First-principles data

Q: What does PET-OMat-S (machine-learned potential) give for a neutral gold-on-magnesium antisite in Mg3AuN (magnesium gold nitride) (#221) (40-atom supercell, elemental reference states)?
A: The E_f is 1.21 eV.

Q: What does DD-RSH-CAM give for Na3CoO2 (sodium cobalt oxide) (#136)?
A: The calculated largest E_g near the Fermi energy is 1.505 eV, the calculated E_gap (HOMO-LUMO) is 1.505 eV and the maximum site-projected spin moment is 2.270 μ_B.

Q: What does PBEsol give for a (110)-oriented surface of Na2LiCoH6 (sodium lithium cobalt hydride) (#225) (t_film = 4.9 Å)?
A: The γ_surf is 0.59 J/m².

Q: What does AM05 give for a neutral vacancy on the arsenic sublattice (site 2 of 3) in Ga6As5Sb (#25) (cell size N_atoms = 24)?
A: The calculated E_gap (HOMO-LUMO) is 0.000 eV.

Q: What does PBEsol give for rock salt HfN?
A: The atomic volume is 11.4 Å³/atom.
Measurements on it find a volume of 11.53 Å³/atom (diffraction).

Task: estimate the r2SCAN result for a substitutional selenium impurity at the oxygen site (site 4 of 4) in MgTi2O4 (magnesium titanium oxide) (#160) (substituted fraction x = 1/16).
Answer: lattice constant a 6.012 Å, lattice parameter c 15.09 Å, doped-site bond distance d_avg, averaged over the 4 nearest neighbours 2.481 Å and relative change in volume per atom 3.097 %

Task: estimate the HISS result for a (010)-oriented surface of Ti3CN2 (#63) (t_film = 12.7 Å).
Answer: density of states within about 0.2 eV of the Fermi energy 0.271 states/eV per atom

Task: estimate the HSE03 result for Mn3Co3Si2 (manganese cobalt silicide) (#160).
Answer: magnetic moment 1.75 Bohr magnetons per atom